{"formula": "InHf4MgC2", "sg": "P-6m2", "xc": "vdW-DF-cx", "average DOS within approximately ±0.2 eV of the Fermi level [states/eV per atom]": 0.511}
{"formula": "monoclinic Pt3Si", "case": "biaxial ε∥ = -3%, (100) plane", "xc": "optB88-vdW", "average DOS within approximately ±0.2 eV of the Fermi level [states/eV per atom]": 0.300}
{"formula": "Co2Pt", "sg": "Cmcm", "xc": "HSE06", "average DOS within approximately ±0.2 eV of the Fermi level [states/eV per atom]": 0.343, "near-EF spin polarization [%]": -23.62, "highest spin moment of any atom [μ_B]": 2.232}
{"formula": "RhFe4Ti5", "sg": "P4/mmm", "xc": "optB88-vdW", "average DOS within approximately ±0.2 eV of the Fermi level [states/eV per atom]": 0.664, "near-EF spin polarization [%]": 34.15, "highest spin moment of any atom [μ_B]": 0.451}
{"formula": "cubic LaFeO3", "sg": "Pm-3m", "experiment": "LaFeO3 (Pnma): ordered moment = 4.4 μB (for Fe, 110 K, neutron powder diffraction)", "xc": "LDA", "average DOS within approximately ±0.2 eV of the Fermi level [states/eV per atom]": 0.523, "near-EF spin polarization [%]": -59.63, "highest spin moment of any atom [μ_B]": 2.520}
{"formula": "TiTaSi3C5", "sg": "Cm", "case": "[001] axis strained uniaxially by -1%", "xc": "r²SCAN", "average DOS within approximately ±0.2 eV of the Fermi level [states/eV per atom]": 0.169, "strain energy per atom [meV/atom]": 1.377, "σ_uniaxial (tensile > 0) [GPa]": -3.643}
{"formula": "Hf2KCl6", "sg": "P-31m", "xc": "r²SCAN", "average DOS within approximately ±0.2 eV of the Fermi level [states/eV per atom]": 0.887}
{"formula": "Cu3Nb", "sg": "Fm-3m", "xc": "r²SCAN", "average DOS within approximately ±0.2 eV of the Fermi level [states/eV per atom]": 0.356, "mean magnitude of the group velocity on the Fermi surface [10⁵ m/s]": 4.218}
{"formula": "In4IrSc5", "sg": "P4/mmm", "xc": "LAK", "average DOS within approximately ±0.2 eV of the Fermi level [states/eV per atom]": 0.761}
{"formula": "CoRu3NbTa3", "sg": "Amm2", "xc": "MS-PBEl", "remark": "doubtful: the average over energy may be far from the value at the Fermi level itself, and can even change the other way", "average DOS within approximately ±0.2 eV of the Fermi level [states/eV per atom]": 0.839}
{"formula": "In2BiSb", "sg": "P21/m", "case": "+0.75% biaxial strain in the (100) plane", "xc": "GGA-PBEsol", "remark": "doubtful", "average DOS within approximately ±0.2 eV of the Fermi level [states/eV per atom]": 0.340, "strain energy per atom [meV/atom]": 0.528}
{"formula": "ordered CoAl0.75Ga0.25", "sg": "P4/mmm", "case": "10 GPa", "xc": "HSE06", "average DOS within approximately ±0.2 eV of the Fermi level [states/eV per atom]": 0.214}